Calculated properties

Q: What does DFT-PBEsol give for ZrSi3O8 (space group C222, #21)?
A: The density is 4.206 g/cm³, the mean NN distance is 1.806 Å, the lattice parameter along the a axis is 5.122 Å, the unit-cell parameter b is 9.069 Å, the unit-cell parameter c is 5.158 Å and the mean Si-site bond distance (CN = 6) is 1.817 Å.

Q: What does revPBE give for indium(II) telluride (space group F-43m, #216) (remark: doubtful: it includes the strain energy of another functional's geometry)?
A: The E_form is -0.16 eV per atom.
Experiment gives InTe (I4/mcm) a formation enthalpy of -17.2 kcal/mol (298 K).

Task: estimate the SCAN result for HfNb2TaSi4 (space group Pmm2).
Answer: near-Fermi-level density of states (DOS, window half-width ≈ 0.2 eV) 0.416 states/eV per atom

Task: estimate the DFT-PBE result for Pt7Rh3 (space group P3m1, #156).
Answer: near-Fermi-level density of states (DOS, window half-width ≈ 0.2 eV) 1.861 states/eV per atom

Q: What does PET-OMat-S (machine-learned potential) give for a two-dimensional crystal of Cr2PbGeI2 (in-plane strain: +0.5%, biaxial)?
A: The strain-induced change in total energy is 0.294 meV per atom and the average in-plane stress (tensile positive) is 0.375 N/m.

Q: What does PET-OMat-S (machine-learned potential) give for Mg3CdZn2Te6 (space group P3m1, #156)?
A: The polycrystalline shear modulus in the Voigt-Reuss-Hill approximation is 14.41 GPa, the VRH Young's modulus is 38.22 GPa, the elastic stiffness c11 is 56.33 GPa, the elastic stiffness c12 is 28.83 GPa, the elastic stiffness c13 is 23.22 GPa and the elastic stiffness c33 is 66.54 GPa.

Q: What does DFT-PBE give for ordered Al0.5In0.5N (space group P3m1, #156) (remark: doubtful)?
A: The low-frequency dielectric constant is 11.3.

Q: What does DFT-PBE give for LaAlTa2Se8 (space group C2, #5)?
A: The E_form is -0.84 eV per atom.

Q: What does DFT-PBEsol give for Pd8Pb3Si (space group P-6m2) (at 12 GPa)?
A: The V/N is 15.6 A^3/atom.

Q: What does PBE+D3(BJ) give for AlB5P6 (space group Amm2, #38) (P = 2 GPa)?
A: The distance from B to its farthest first-shell neighbor is 1.934 Å and the relative change in volume ΔV/V0 is -5.711 %.

Task: estimate the LAK result for hcp gold (space group P6_3/mmc, #194).
Answer: near-Fermi-level density of states (DOS, window half-width ≈ 0.2 eV) 0.275 states/eV per atom, mean Fermi speed 14.69 10⁵ m/s and energy relative to fcc 3.18 meV per atom

Task: estimate the MACE-MPA-0 (machine-learned potential) result for Ni3Fe (space group C2/m, #12) ((001) biaxial strain, ε = +1%).
Answer: V/N 11.3 A^3/atom
Experimentally, unstrained Ni3Fe (Pm-3m) has a volume of 11.14 Å³/atom (diffraction).

Task: estimate the LAK result for ordered Zr0.5Hf0.5O2 (space group P-4m2, #115).
Answer: calculated smallest direct gap 5.077 eV

Q: What does DFT-PBE give for ordered Mg0.25Zn0.75O (space group I-42m, #121) ((100) biaxial strain, ε = +0.75%)?
A: The V/N is 12.4 A^3/atom.

Task: estimate the MACE-MPA-0 (machine-learned potential) result for AlTaCSi (space group R3m, #160) (remark: without LO-TO splitting).
Answer: ω_max(Γ) 448 cm⁻¹

Q: What does PBE+D3(BJ) give for In8Se3S (space group P3m1)?
A: The near-Fermi-level density of states (DOS, window half-width ≈ 0.4 eV) is 0.324 states/eV per atom.

Task: estimate the DFT (LDA) result for CuGaCr4S8 (space group F-43m).
Answer: maximum spin magnetic moment on a single atom 2.648 Bohr magnetons
Experimentally, it has an ordered moment of 2.47 μB (for Cr, 2 K, powder neutron diffraction).

Q: What does DFT-PBE give for wurtzite copper monochloride (space group P6_3mc, #186) (+1% [1-100] uniaxial strain)?
A: The V/N is 20.2 A^3/atom.
In experiments on unstrained CuCl (P63mc), the volume is 21.25 Å³/atom (diffraction).

Task: estimate the DFT-PBEsol result for Mn2Fe2Co (space group Cm, #8) ((001) biaxial strain, ε = +2.4%) (remark: doubtful).
Answer: magnetic moment per atom 0.33 μ_B/atom

Task: estimate the rSCAN result for YGa2N3 (space group P-3m1) (remark: doubtful).
Answer: hole effective mass (harmonic mean over directions) 0.720 mₑ

Task: estimate the MACE-MPA-0 (machine-learned potential) result for CaMn2Ga2 (space group I4/mmm, #139) (remark: without LO-TO splitting).
Answer: ω_max(Γ) 210 cm⁻¹

Task: estimate the DFT-PBEsol result for anti-Ruddlesden-Popper Ca4Sb2O.
Answer: E_form -1.77 eV per atom

Q: What does DFT-PBE give for ScAlIn2O6 (space group R3)?
A: The effective mass of electrons is 0.32 mₑ.

Q: What does DFT-PBE give for TiHf2TaSi4 (space group Pmmm) (remark: doubtful: it includes the strain energy of another functional's geometry)?
A: The E_form is -0.40 eV per atom.